ZnSe (F-43m): calculated and measured properties

Lattice thermal conductivity at 300 K: measured: 0.19 W/(cm K), or 19 W/(m K) (thermal conductivity, 300 K, lattice part); 18 W/(m K) (thermal conductivity, polycrystal, CVD); 17.31 W/(m K) (thermal conductivity, 295 K, photopyroelectric diffusivity and effusivity) | calculated: Boltzmann equation in PET-MAD, on a structure that the potential relaxed and DFT didn't, by the Boltzmann equation in a learned potential 21.61 W/(m K)